How well do first-principles methods describe half-Heusler HoAuSn?

Volume: measured: 24.22 Å³/atom (diffraction) | calculated: r2SCAN 24.58 Å³/atom; MACE-MPA-0 (machine-learned potential) 25.17 Å³/atom; PBEsol 24.72 Å³/atom
Lattice constant a: measured: 6.624 Å (MgAgAs type, X-ray powder diffraction) | calculated: PBEsol 6.669 Å